Calculated properties

RPBE run on Li2TiTa (space group Pmm2), on the lattice of Li2ScTa finished: density of states within about 0.2 eV of the Fermi level = 0.729 states/eV per atom, mean Fermi velocity = 3.453 10⁵ m/s
PBE run on ZnMg3O4 (space group #166) finished: volume = 9.8 Å³ per atom
SevenNet-0+D3(BJ) (machine-learned potential) run on SnZnO2 (space group #74) finished: volume = 16.0 Å³ per atom
PET-MAD-S 1.6+D3(BJ) (machine-learned potential) run on β-yttrium disilicate (space group #12), -1.5% biaxial strain parallel to (001) finished: energy relative to the unstrained cell = 3.777 meV/atom, mean in-plane stress, positive in tension = -3.134 GPa
revTPSS run on CoIrSr2O6 (space group #87) finished: net moment = 0.60 μB per atom
r2SCAN+D3(BJ) run on In2Se (space group Pn-3m) finished: calculated band gap = 0.00 eV
SevenNet-l3i5+D3(BJ) (machine-learned potential) run on Sr2ZrSnO6 (space group I4/m) finished: energy of formation = -2.85 eV per atom
PBEsol run on InMnGdO4 (space group #107) finished: density of states within about 0.2 eV of the Fermi level = 0.262 states/eV per atom, spin polarisation near the Fermi level = -60.22 %, largest spin moment on one atom = 6.759 μB
PBE+SOC run on SnSSe, free-standing 2D crystal, +6% equibiaxial in-plane strain (remark: doubtful) finished: ionization potential = 6.46 eV
PBE run on FeAuB8 (space group C2/m) (remark: doubtful) finished: density of states within about 0.2 eV of the Fermi level = 0.305 states/eV per atom
GFN1-xTB (tight binding) run on cubic indium phosphide (space group #216), -3% [110] uniaxial strain, lateral dimensions fixed (remark: without LO-TO splitting) finished: top optical phonon = 352 cm⁻¹ [lab value: unstrained InP (zinc blende, F-43m): highest zone-centre phonon 302 cm⁻¹ (confocal micro-Raman)]
PBEsol run on Pt5PdGe3 (space group #38) finished: density of states within about 0.2 eV of the Fermi level = 0.231 states/eV per atom
PBEsol run on Ta3C2Si (space group #194), -0.5% biaxial strain parallel to (0001) finished: density of states within about 0.4 eV of the Fermi level = 0.428 states/eV per atom, energy relative to the unstrained cell = 0.528 meV/atom, mean in-plane stress, positive in tension = -1.224 GPa
PBEsol run on Cs2GeCl3I3 (space group R3m) finished: lattice constant a = 7.829 Å, lattice constant c = 18.61 Å, density = 4.164 g/cm³, mean distance to the nearest neighbour = 2.783 Å, shortest distance from Ge to its first shell of neighbours = 2.312 Å, longest distance from Ge to its first shell of neighbours = 2.312 Å
PET-OMAD-S+D3(BJ) (machine-learned potential) run on Ga3AlLi4O8 (space group #1), +2.4% biaxial strain parallel to (001) finished: volume = 10.6 Å³ per atom
PET-MAD-S 1.6 (machine-learned potential) run on NiAl (space group #166) finished: volume = 12.2 Å³ per atom [lab value: NiAl (Pm-3m): volume 11.96 Å³/atom (diffraction)]
r²SCAN run on CrW4N5 (space group #87), at 3 GPa finished: net moment = 0.32 μB per atom
LDA run on Nb2S5 (space group #10) finished: density of states at the Fermi level = 0.732 states/eV per atom
SevenNet-0 (machine-learned potential) run on ThOs2Si2 (space group I4/mmm) finished: lowest optical phonon at the zone centre (negative if imaginary) = 58.52 cm⁻¹
WC run on monoclinic AlGaO3 (remark: doubtful: it includes the strain energy of another functional's geometry) finished: energy of formation = -2.46 eV per atom
PBE run on PbCdAg2 (space group #25) (remark: without LO-TO splitting) finished: top optical phonon = 121 cm⁻¹
WC run on TiHfGe2 (space group #51), -3.6% uniaxial strain parallel to [001] finished: density of states within about 0.2 eV of the Fermi level = 0.481 states/eV per atom
GFN1-xTB (tight binding) run on Al3P2As (space group #25), under +3.6% shear between [001] and [100] finished: energy relative to the unstrained cell = 3.957 meV/atom, shear stress = 1.641 GPa
AM05 run on NbSe2, sheet finished: work function = 5.61 eV
r²SCAN run on Ga3PSb2 (space group #44), -1.2% biaxial strain parallel to (010) finished: energy relative to the unstrained cell = 3.353 meV/atom, mean in-plane stress, positive in tension = -1.701 GPa
GFN1-xTB (tight binding) run on NbPtS4 (space group P2/m) (remark: doubtful: it relaxed to a cell whose proportions differ from the given one's by over 8%; without LO-TO splitting) finished: top optical phonon = 388 cm⁻¹
HSE06@PBE run on Cd4SSeTe2 (space group #6) finished: calculated smallest direct gap = 0.770 eV
r²SCAN run on SnHfO4 (space group #13) finished: density = 8.298 g/cm³, mean distance to the nearest neighbour = 2.038 Å, lattice constant a = 4.815 Å, lattice constant b = 5.740 Å, lattice constant c = 5.232 Å, β of the conventional cell = 90.92 °
PET-OMAD-S (machine-learned potential) run on Si2NbTa2C5 (space group #44) finished: lowest optical phonon at the zone centre (negative if imaginary) = -94.27 cm⁻¹
PBEsol run on Pb2Ru3La (space group #191) finished: net moment = 0.10 μB per atom
PET-OMat-S (machine-learned potential) run on TaV2N3 (space group I4/mmm) finished: volume = 9.7 Å³ per atom
PBE+D3(BJ) run on WMoS2Se2 (space group Pm), +3% uniaxial strain along [100] finished: volume = 18.8 Å³ per atom